Task: estimate the r2SCAN, against HSE06's band edges result for a Coᵢ center in X2-scandium monosilicate (No. 15).
Answer: donor level below the CBM 1.60 eV, acceptor level position above E_v 5.32 eV and energy separation between the deepest defect level and the nearest band edge 3.20 eV

Task: estimate the HSE06 result for Pb2CdTeO6 (P21/c).
Answer: calculated min. direct gap 3.40 eV, calculated SOC-corrected band gap 3.28 eV, ρ_calc 8.74 g/cm3 and energy relative to competing phases 29 meV atom⁻¹
Experimentally, Pb2CdTeO6 (monoclinic) has a density of 8.932 g/cm³ (calculated from X-ray cell).

Q: What does HSE06 give for trigonal strontium zincate (No. 152)?
A: The calculated min. direct gap is 3.86 eV, the calculated SOC-corrected band gap is 3.86 eV, the ρ_calc is 5.04 g/cm3 and the energy relative to competing phases is 13 meV atom⁻¹.
Experimentally, SrZnO2 (Pnma) has a band gap of 3.95 eV (nanostructure, optical absorption edge).

Task: estimate the the study of doping limits (r2SCAN, against HSE06's band edges) result for rhombohedral LaNaSe₂ (No. 166).
Answer: n-type doping limit below the conduction band minimum -0.17 eV, p-type Fermi-level pinning energy above the valence-band maximum 0.66 eV and min(n-type doping limit below CBM, p-type doping limit above VBM) -0.17 eV

Q: What does r2SCAN give for D023 titanium trialuminide?
A: The enthalpy of formation is -0.44 eV per atom.
Experiment gives TiAl3 (γ, I4/mmm) a formation enthalpy of -142.3 kJ/mol.

Task: estimate the r2SCAN+D4 result for orthorhombic germanium monoselenide (No. 63).
Answer: energy of exfoliation 15.3 meV/Å^2

Task: estimate the TASK result for double perovskite ScSr₂SbO₆ (No. 14).
Answer: calculated TASK band gap indirectness (E_dir − E_g) 0.00 eV

Task: estimate the HSE06 result for orthorhombic CdHg₂SeS₂ (No. 36).
Answer: calculated band-gap energy 0.83 eV

Q: What does r2SCAN+rVV10 give for defect chalcopyrite ZnGa2Te4 (I-4)?
A: The volume is 30.2 Å³/atom.

Q: What does r2SCAN give for Ba24HoSc23O60 (Pm)?
A: The enthalpy of formation is -3.42 eV per atom.

Task: estimate the a hydrogen-like model (on r2SCAN+rVV10's band mass) result for an Al_Si center in tetragonal In₂CdSiAs₄ (No. 121) (remark: a hydrogen-like estimate).
Answer: acceptor level position above E_v 0.02 eV and energy separation between the deepest defect level and the nearest band edge 0.02 eV

Q: What does r2SCAN give for the (10-10) surface of InAlO3 (P63/mmc)?
A: The ionisation energy is 5.75 eV.

Q: What does the study of a defect (r2SCAN, against HSE06's band edges, with one trapped carrier's self-interaction removed) give for a Li_Zn center in zinc orthosilicate phase IV?
A: The defect formation energy for a midgap Fermi level, minimized over the allowed atomic chemical potentials is 0.91 eV.

Task: estimate the G0W0 with spin-orbit coupling result for orthorhombic TiPb₃O₆ (No. 36).
Answer: calculated band-gap energy 2.19 eV

Q: What does r2SCAN+rVV10 give for tetragonal Al₂CuV(1 1 1) (No. 123)?
A: The WF is 4.64 eV.

Q: What does r2SCAN give for the (110) surface of Ga2TeS2 (I41md) (remark: on (110), C next to Ga, H to S)?
A: The final-state energy for CH₄ dissociation onto adjacent sites (r2SCAN) is 0.13 eV.